First-principles data

We ran HISS on CsCuK₄O₂Se [P4/mmm, no. 123] (ε_[001] = +0.75%, uniaxial) and found that its calculated minimum direct band gap is 3.118 eV.
We ran LDA on scheelite scandium orthovanadate and found that its calculated minimum direct band gap is 2.283 eV. Measurements on ScVO4 (I41/amd) find an optical gap of 3.49 eV (77 K, lowest band of the luminescence excitation spectrum).